Simulation summary

When CaMgNi3O8 [Cm] is calculated with DFT-PBEsol, the calculated energy gap is 0.59 eV. We ran hybrid DFT (HSE06) on a (10-10)-oriented surface of La<sub>2</sub>Sr [P-3m1, #164] (slab thickness = 16.4 Å) and found that its calculated energy gap is 0.00 eV. We ran hybrid DFT (HSE06) on a (0 1 0)-oriented surface of double perovskite ReFeCa<sub>2</sub>O<sub>6</sub> (slab thickness = 5.5 Å) and found that its calculated energy gap is 2.11 eV. As measured, bulk ReFeCa2O6 (monoclinic double perovskite, P21/c) has a band gap of 0.05 eV (approximate, below 150 K, photoelectron spectroscopy). We ran PBEsol+DMFT on ScPdNiGa [F-43m] and found that its calculated energy gap is 0.00 eV. We ran HSE06+D3(BJ) on an ultrathin sheet of Pt<sub>3</sub>TeSe<sub>5</sub> [R3, #146] (thickness 1 layer) and found that its calculated energy gap is 1.74 eV. When a (1 0 0)-oriented surface of InCuNi<sub>2</sub> [I-4m2, #119] (slab thickness = 5.6 Å) is calculated with hybrid DFT (HSE06), the calculated energy gap is 0.00 eV. When a (0 0 1)-oriented surface of La<sub>4</sub>CaN<sub>4</sub> [I4/m, #87] (slab thickness = 7.9 Å) is calculated with hybrid DFT (HSE06), the calculated energy gap is 0.00 eV. We ran hybrid DFT (HSE06) on Sn<sub>2</sub>AlNaO<sub>6</sub> [R3, #146] and found that its calculated energy gap is 3.74 eV. We ran SCAN on Pb<sub>3</sub>SrO<sub>4</sub> [Pm-3m, #221] and found that its calculated energy gap is 0.00 eV. We ran hybrid DFT (HSE06) on the (11-20) surface of IrAg2CuAl4 [P3m1] (4.2 Å film) and found that its calculated energy gap is 0.00 eV. We ran hybrid DFT (HSE06) on a (10-10)-oriented surface of CaCsI<sub>3</sub> [R-3c, #167] (slab thickness = 5.0 Å) and found that its calculated energy gap is 5.00 eV. When a (10-10)-oriented surface of NaICl<sub>2</sub> [P6<sub>3</sub>/mmc, #194] (slab thickness = 15.2 Å) is calculated with hybrid DFT (HSE06), the calculated energy gap is 2.53 eV. When a (0 0 1)-oriented surface of pyrite-type FeTe<sub>2</sub> (slab thickness = 12.4 Å) is calculated with HISS, the calculated energy gap is 1.71 eV. Experiment gives bulk FeTe2 (marcasite, Pnnm) a band gap of 0.92 eV (polycrystal, thermal gap, from data above 600 K). We ran BLYP on a (0 0 1)-oriented surface of Ga<sub>2</sub>Os [Fddd, #70] (slab thickness = 10.9 Å) and found that its calculated energy gap is 0.00 eV. We ran r2SCAN+SOC on Ga<sub>3</sub>PAsSb [Cmc2<sub>1</sub>, #36] and found that its calculated energy gap is 0.62 eV. We ran DFT (r2SCAN) on CdRb<sub>2</sub>CsF<sub>5</sub> [Immm, #71] and found that its calculated energy gap is 5.03 eV. When the (100) surface of YCoSi [P4/nmm] (3.9 Å film) is calculated with DFT-PBEsol, the calculated energy gap is 0.00 eV. When CsRbNiCl5 [Imm2] is calculated with PBEsol+DMFT, the calculated energy gap is 0.45 eV. When a sheet of Pt3TeS4Se [R3] (1 layer) is calculated with HSE06+D3, the calculated energy gap is 2.21 eV. We ran SCAN+rVV10 on SnSi<sub>8</sub>C [R3m, #160] and found that its calculated energy gap is 0.00 eV. When the (100) surface of Zn3SSe2 [I-4m2] (5.9 Å film) is calculated with hybrid DFT (HSE06), the calculated energy gap is 3.03 eV. We ran HSEsol on a (1 0 0)-oriented surface of GaSb [I-4m2, #119] (slab thickness = 13.6 Å) and found that its calculated energy gap is 0.00 eV. When bulk GaSb (cubic, F-43m) is measured, the band gap is 0.7 eV (300 K). When a (1 1 0)-oriented surface of Mn<sub>4</sub>WNb<sub>5</sub> [P4/mmm, #123] (slab thickness = 6.5 Å) is calculated with hybrid DFT (HSE06), the calculated energy gap is 0.00 eV. When a (1 0 1)-oriented surface of Sc<sub>2</sub>Sr<sub>2</sub>BaO<sub>6</sub> [I4/mmm, #139] (slab thickness = 4.0 Å) is calculated with r2SCAN+D3(BJ)-ATM, the calculated energy gap is 3.40 eV. We ran hybrid DFT (HSE06) on a (10-10)-oriented surface of InRhLa [P-62m, #189] (slab thickness = 19.6 Å) and found that its calculated energy gap is 0.00 eV. We ran evGW0@r2SCAN on the (10-10) surface of KRhSe2 [P-3m1] (6.6 Å film) and found that its calculated energy gap is 1.58 eV. We ran DFT (LDA) on SrAu2Zn2 [P4/nmm] and found that its calculated energy gap is 0.00 eV. We ran hybrid DFT (HSE06) on the (100) surface of NbRhPtCu [I-4m2] (5.9 Å film) and found that its calculated energy gap is 0.00 eV. We ran hybrid DFT (HSE06) on a (1 0 0)-oriented surface of Ga<sub>4</sub>InAs<sub>5</sub> [I-4m2, #119] (slab thickness = 4.1 Å) and found that its calculated energy gap is 1.98 eV. When Ga0.8In0.2As (alloy, F-43m) is measured, the band gap is 1.13 eV (film, 300 K, direct, epitaxial single crystal on (100) GaAs, n = 1e17 to 1e18 cm-3, electroreflectance). When a (10-10)-oriented surface of Fe<sub>2</sub>Mg [P6<sub>3</sub>/mmc, #194] (slab thickness = 4.1 Å) is calculated with HSE12, the calculated energy gap is 0.00 eV. When a (11-20)-oriented surface of Ni<sub>2</sub>PtCo<sub>3</sub> [P3m1, #156] (slab thickness = 7.7 Å) is calculated with HSEsol, the calculated energy gap is 0.00 eV. When the (110) surface of CaAlSi [I41md] (13.4 Å film) is calculated with DFT (LDA), the calculated energy gap is 0.00 eV. In experiments on bulk CaAlSi (P-6m2), the band gap is 0 eV (a metal, no gap).